DFT results

| Crystal | Space group | System | Method | Result | measured |
|---|---|---|---|---|---|
| Cu3Pt | P6_3/mmc | - | HSEsol | computed electronic band gap 0.0 eV | Cu3Pt (disordered fcc (A1), Fm-3m): band gap 0 eV (metallic, no gap) |
| fluorite-type H2La | - | (110) in-plane biaxial strain of +1% | PET-OMat-S (machine-learned potential) | cell volume per atom 15 Å^3/atom | unstrained H2La (Fm-3m): volume 15.00 Å³/atom (diffraction) |